When Ca2Cu2I [R-3m] is calculated with r²SCAN, the volume is 25.8 Å³/atom.
We ran r²SCAN on fergusonite neodymium orthoniobate and found that its volume is 13.4 Å³/atom. In the lab, it shows a volume of 13.22 Å³/atom (diffraction).
We ran r2SCAN+rVV10 on Tl2BaSe2 [R-3m] and found that its volume is 33.3 Å³/atom.
When LuTeCl [Pmmn] is calculated with vdW-DF3-opt2, the volume is 30.9 Å³/atom.
When Ba3CN3 [P6_3/m] is calculated with r2SCAN+rVV10, the volume is 21.2 Å³/atom.
We ran r²SCAN on Li3IrAl2 [P-3m1] and found that its volume is 14.4 Å³/atom.
When ScHfOs2 [Fm-3m] is calculated with r²SCAN, the volume is 16.7 Å³/atom.
We ran r²SCAN on Li2Cu3Zn [P-3m1] and found that its volume is 12.2 Å³/atom.
We ran rev-vdW-DF2 on MgHCl [P4/nmm] and found that its volume is 14.3 Å³/atom.
We ran r²SCAN on Rb2PtCd [P-3m1] and found that its volume is 38.3 Å³/atom.
When Sr2Bi2IBr [P4/nmm] is calculated with rev-vdW-DF2, the volume is 33.5 Å³/atom.
We ran r2SCAN+rVV10 on Li2SO4·H2O [P2_1] and found that its volume is 9.9 Å³/atom. Experimentally, it has a volume of 10.33 Å³/atom (diffraction).
We ran r2SCAN+rVV10 on lithium hexafluorostannate (Li2SnF6) [P-31m] and found that its volume is 10.4 Å³/atom.
We ran r2SCAN+rVV10 on NbReO6 [P1] and found that its volume is 13.1 Å³/atom.
We ran r²SCAN on LaAcO2Te [I4mm] and found that its volume is 23.6 Å³/atom.
When CsBrCl4 [C2/m] is calculated with r2SCAN+rVV10, the volume is 31.8 Å³/atom.